compound  space group  case  theory  remark  result  observed
ZrTaC2  R-3m  -  optB86b-vdW  -  mean density of states in a window of roughly ±0.2 eV centred on EF 0.290 states/eV per atom; mean carrier speed at the Fermi energy 7.129 10⁵ m/s  -
AuCu3Sn4  C2/m  -1.5% biaxial strain in the (001) plane  PET-MAD-S 1.6 (machine-learned potential)  -  atomic volume 19 Å^3/atom  -
HfSnTe2Se2  C2  -  HSE06  -  calculated lowest direct bandgap 1.036 eV  -
GeO2  C2221  +2% biaxial strain in the (001) plane  PET-MAD-S 1.6 (machine-learned potential)  -  E_strain 2.668 meV per atom; average in-plane normal stress (+ tensile, − compressive) 1.333 GPa  -
ordered SrTi0.5Zr0.5O3  I4/m  -  PBE  -  atomic volume 13 Å^3/atom  -
Pb2TiReO6  Fm-3m  -  r²SCAN  doubtful: it includes the strain energy of another functional's geometry  enthalpy of formation -1.9 eV atom⁻¹  -
ordered Cd0.25Zn0.75S0.5Te0.5  Cmm2  -2% biaxial strain in the (010) plane  PBE+D3  -  atomic volume 25 Å^3/atom  -
Cd2SeS  P-4m2  +1.5% biaxial strain in the (001) plane, other dimensions held  Stillinger-Weber (force field)  without LO-TO splitting  ω_max(Γ) 361 cm^-1  -
Zn2CrMnF10  P21/c  -  r²SCAN  -  magnetization M 0.5 Bohr magnetons per atom  -
Li2SbNbO6  R3  -  PBEsol  -  mass density 5.168 g cm⁻³; average nearest-neighbor distance ⟨dNN⟩ 1.963 Å; lattice parameter a 5.137 Å; c 13.69 Å; average Sb-site bond length (6 nearest neighbors) 1.991 Å  -
AgCo  P-6m2  -  EAM (force field)  -  atomic volume 14 Å^3/atom  -
Gd2Tl2SbBi3  P6/mmm  -  PBE+U  -  enthalpy of formation -0.3 eV atom⁻¹  -
In2PAs  P-4m2  +4.5% shear strain between [001] and [100]  PBE  -  E_strain 6.379 meV per atom; shear stress τ 1.620 GPa  -
Cd2V2O7  Fd-3m  -  PET-OMat-S+D3(BJ) (machine-learned potential)  -  minimum optical phonon frequency ω_min at the Γ point (imaginary modes negative) -324.5 cm^-1  -
2H-CuAlO2  -  -  PBE  -  Voigt–Reuss–Hill shear modulus 79.90 GPa; polycrystalline Young's modulus (Hill) 206.9 GPa; elastic tensor component C11 282.8 GPa; elastic tensor component C12 73.42 GPa; elastic tensor component C13 82.68 GPa  -
Pb2HfTiO6  Amm2  -  SevenNet-l3i5 (machine-learned potential)  -  minimum optical phonon frequency ω_min at the Γ point (imaginary modes negative) -48.43 cm^-1  -
Pb2BiTaO6  I4/m  -  PBEsol  -  atomic volume 15 Å^3/atom  -
rock-salt YSe  -  -1.2% biaxial strain in the (001) plane  LDA  -  atomic volume 22 Å^3/atom  unstrained YSe (Fm-3m): volume 23.76 Å³/atom (diffraction)
SiO2  I41/amd  -  PBE+D3  -  energy per atom referenced to the P3221 structure 84.98 meV per atom  -
CoNiCu2  P3m1  -0.8% biaxial strain in the (0001) plane  PET-OMat-S (machine-learned potential)  -  atomic volume 11 Å^3/atom  -
ZrSi  Cmmm  -  PET-OMat-S (machine-learned potential)  without LO-TO splitting  ω_max(Γ) 339 cm^-1  -
PbPdS2  Imma  -  PW91  without LO-TO splitting  ω_max(Γ) 344 cm^-1  -
NbCu  P4/mmm  -  PET-OMAD-S (machine-learned potential)  -  enthalpy of formation 0.1 eV atom⁻¹  -
ordered Ga0.8In0.2N  R-3m  +1% biaxial strain in the (0001) plane  PBEsol  -  calculated bandgap 0.3 eV  Ga0.8In0.2N (alloy, P63mc): band gap 2.66 eV (film, 45 nm, band-edge photoluminescence peak)